Calculations on C54 TiSi2 (space group Fddd) with GGA-PBEsol yield a DOS within ~0.2 eV of EF of 0.368 states/eV per atom. With GFN1-xTB (tight binding), we obtain for ordered Ge0.5625Si0.4375 (space group Pm, #6) ((100) plane strained biaxially by -1.2%) a V/N of 23 Å³ per atom. With PET-OMat-S (machine-learned potential), we obtain for Hg2Mg2S3Se (space group P3m1) a Voigt–Reuss–Hill shear modulus of 16.90 GPa, a polycrystalline Young's modulus (Hill) of 45.53 GPa, a stiffness matrix element C11 of 73.62 GPa, a stiffness matrix element C12 of 41.42 GPa, a stiffness matrix element C13 of 33.81 GPa and a stiffness matrix element C33 of 80.79 GPa. With r²SCAN+rVV10, we obtain for Rb4Pd3Ni3S8 (space group C2, #5) ((001) plane strained biaxially by +1%) a directionally averaged hole effective mass (harmonic mean) of 2.493 m₀, an E_strained − E_unstrained of 0.661 meV/atom and a mean in-plane stress σ∥ (positive = tensile) of 0.458 GPa. Calculations on Na3Cl2Br (space group I4/mmm) (+1% biaxial strain in the (110) plane) with GGA-PBE yield a V/N of 25 Å³ per atom. With GGA-PBE, we obtain for PdAuSn2 (space group P-3m1, #164) (-0.75% axial strain in the [0001] direction) a calculated band gap of 0.0 eV. In experiments on Sn (Fd-3m), the volume is 34.19 Å³/atom (diffraction). With GGA-PBEsol, we obtain for α-tin (space group Fd-3m, #227) a V/N of 35 Å³ per atom. Calculations on ZrCuPb2 (space group P4/nmm, #129) with GGA-PBE yield a frequency of the lowest Γ-point optical mode (negative values denote imaginary frequencies) of 27.67 cm-1. In experiments on unstrained TiO2 (rutile, P42/mnm), the band gap is 3.0 eV. Calculations on rutile (titanium dioxide) (+1.5% axial strain in the [001] direction) with HSE yield a calculated band gap of 3.4 eV. With PET-MAD-S 1.6+D3(BJ) (machine-learned potential), we obtain for ZnInAlS4 (space group I-4, #82) (remark: without LO-TO splitting) a top zone-centre optical mode of 449 cm-1. With GGA-PBEsol, we obtain for CuCo3 (space group P-6m2, #187) (+3.38% [1-100]/[0001] shear strain) a magnetization M of 1.2 Bohr magnetons per atom. Calculations on Ge2Sn (space group P-3m1, #164) with r²SCAN yield a V/N of 27 Å³ per atom. Calculations on TiGe2O6 (space group C2, #5) (cell parameters taken from TiSi2O6) with GGA-PBEsol (remark: without LO-TO splitting) yield a top zone-centre optical mode of 938 cm-1. Calculations on In2AlP2As (space group P3m1) with PBE+D3 (remark: without LO-TO splitting) yield a top zone-centre optical mode of 420 cm-1. Calculations on InGa5P6 (space group Cm, #8) (biaxially strained by +3% in the (001) plane, cell otherwise fixed) with GGA-PBE yield an E_strained − E_unstrained of 19.34 meV/atom and a mean in-plane stress σ∥ (positive = tensile) of 4.452 GPa. Calculations on Rb2KInF6 (space group Fm-3m) (+3.6% biaxial strain in the (001) plane, other dimensions held) with GGA-PBEsol yield a directionally averaged hole effective mass (harmonic mean) of 2.400 m₀, an E_strained − E_unstrained of 10.47 meV/atom and a mean in-plane stress σ∥ (positive = tensile) of 2.580 GPa. Calculations on SnWO5 (space group I4mm, #107) with CHGNet 0.3.0 (machine-learned potential) (remark: without LO-TO splitting) yield a top zone-centre optical mode of 930 cm-1. Calculations on ScFe3Mn3Sn6 (space group P6mm) (+0.75% biaxial strain in the (0001) plane) with GGA-PBE yield a cell length a of 5.447 angstrom, a cell parameter along the c axis of 8.926 angstrom, a density ρ of 7.889 g/cm³, a mean nearest-neighbour distance of 2.748 angstrom, a shortest Sn nearest-neighbour distance of 2.705 angstrom and a d_max from Sn to its first coordination shell of 3.034 angstrom. With GGA-PBEsol, we obtain for HfSi5N8 (space group I-4, #82) (+1.6% axial strain in the [001] direction) a calculated band gap of 3.3 eV. Calculations on B2NP (space group R3m) with GGA-PBEsol yield a ΔHf of -0.3 eV per atom. With GGA-PBE, we obtain for Si2CGe (space group P3m1, #156) a DOS within ~0.4 eV of EF of 0.179 states/eV per atom. With GFN1-xTB (tight binding), we obtain for Ga4P2AsSb (space group P-42m, #111) a bulk modulus of 63 GPa. With GGA-PBE, we obtain for Cu2NiO3 (space group P42/mmc, #131) (-1.2% axial strain in the [110] direction) a DOS within ~0.4 eV of EF of 0.635 states/eV per atom, an E_strained − E_unstrained of 0.333 meV/atom and a uniaxial stress (tension positive) of -0.576 GPa. Calculations on ordered Hg0.8Zn0.2S (space group R3m, #160) ((10-10) plane strained biaxially by -2.4%) with GGA-PBE yield a V/N of 25 Å³ per atom. With GGA-PBE, we obtain for Sr2Zr2Ir4Ga (space group C2/m, #12) a cell length a of 10.99 angstrom, a b lattice parameter of 4.068 angstrom, a cell parameter along the c axis of 8.975 angstrom, a density ρ of 10.48 g/cm³, a mean nearest-neighbour distance of 2.708 angstrom and a conventional-cell β of 109.1 °. With r²SCAN, we obtain for HfZrTi2Ge4Si4 (space group C222) a d_max from Ti to its first coordination shell of 2.962 angstrom. In the lab, unstrained Co (α, fcc, Fm-3m) shows a density of 8.7 g/cm³ (high-temperature phase). With GGA-PBE, we obtain for Co (cobalt) (space group Fm-3m, #225) ((110) plane strained biaxially by +0.5%) a density ρ of 8.959 g/cm³, a mean nearest-neighbour distance of 2.477 angstrom, a shortest Co nearest-neighbour distance of 2.477 angstrom, a d_max from Co to its first coordination shell of 2.497 angstrom and an out-of-plane strain ε⊥ for the (110) orientation of -0.322 %. Calculations on SrCaSn2O6 (space group I-42m) with PBE0@PBE yield a calculated band gap of 4.4 eV. Calculations on NbMo3As4 (space group Pm) with PET-MAD-S 1.6 (machine-learned potential) (remark: without LO-TO splitting) yield a top zone-centre optical mode of 277 cm-1. With r²SCAN, we obtain for TiSb (space group P63/mmc) (started as wurtzite) a DOS within ~0.2 eV of EF of 1.352 states/eV per atom, a ⟨vF⟩ of 2.115 10⁵ m/s and an energy per atom referenced to the P63/mmc structure of 368.7 meV/atom. Measurements on AgNbO3 (phase not stated) find a band gap of 2.7 eV. With PBE0, we obtain for cubic perovskite silver niobate a calculated band gap of 3.5 eV. With GGA-PBEsol, we obtain for ordered Ga0.5Al0.5P (space group P3m1, #156) a V/N of 20 Å³ per atom.